First-principles data

formula	space group	system	method	remark	result	lab value
SrPdSi3	I4mm, #107	germanium at the silicon position (5-fold site), 1/27 substitution	DFT-HSE06	-	density of states within about 0.4 eV of the Fermi level 0.280 states/eV per atom	-
V4SiSe8	F-43m	-	DFT-PBEsol	-	computed band gap 0.00 eV	-
Rh4Pt5Zn (110) surface	P4/mmm, #123	3.9 Å thick	DFT-HSE06	-	computed band gap 0.00 eV	-
MgPd3Au12	P4/mmm, #123	neutral palladium vacancy (site 1 of 2), 32-atom host supercell, chemical potentials taken from the elemental phases	DFT-PBEsol	-	formation energy 0.88 eV	-
BaMgGe	Pnma, #62	-	DFT-r2SCAN	-	volume 28.4 Å³ per atom	BaMgGe (P4/nmm): volume 28.42 Å³/atom (diffraction)
Ta4GaTeSe3S4	R3m, #160	-	r2SCAN+SOC	-	formation energy -0.98 eV per atom	-
SnNbVS6	P3m1	P substituting for S (site 5 of 6), 16.7% P	HSE06+D3(BJ)	-	net spin moment of the cell 1.045 μB; largest spin moment on one atom 1.192 μB	-
Cd2MgS3	Cc	-	DFT-HSE06	-	lattice constant a 7.113 Å; lattice constant b 12.32 Å; lattice constant c 7.119 Å; density 3.899 g/cm³; mean distance to the nearest neighbour 2.482 Å; β of the conventional cell 109.5 °	-
Sc2AsSb	P4/mmm, #123	bismuth at the arsenic position, 1/8 substitution	DFT (LDA)	-	density of states within about 0.4 eV of the Fermi level 0.192 states/eV per atom	-
FeCo3Ni4	R3m, #160	-	DFT-PBEsol	-	volume 10.5 Å³ per atom	-
PbMn2Cl6	P-31m, #162	-	PET-OMat-S (machine-learned potential)	-	shear modulus (Hill average) 12.56 GPa; Young's modulus (Hill average) 33.58 GPa; elastic constant C11 54.98 GPa; elastic constant C12 28.56 GPa; elastic constant C13 25.82 GPa; elastic constant C33 41.86 GPa	-
MgHf4Zr5	P4/mmm, #123	-	DFT-PBEsol	-	volume 22.0 Å³ per atom	-
CuInSiO4	Imma	Ga substituting for Si, 1 in 6	optB86b-vdW	-	net spin moment of the cell 0.937 μB; largest spin moment on one atom 0.250 μB	-
beta-Nb2C	P-31m	(11-20) surface, 8.1 Å film	DFT-PBEsol	-	density of states within about 0.2 eV of the Fermi level 0.795 states/eV per atom	-
Al2GeSiO7	Cc, #9	neutral germanium-on-silicon antisite defect, 44-atom host supercell, chemical potentials taken from the elemental phases	MACE-MPA-0 (machine-learned potential)	doubtful: the cell isn't fully relaxed	formation energy 3.44 eV	-
TiMn2Co6As6	R-3, #148	-	PBEsol+DMFT	-	largest lasting moment of a d shell in the paramagnet 3.526 μB; largest instantaneous moment of a d shell 3.684 μB	-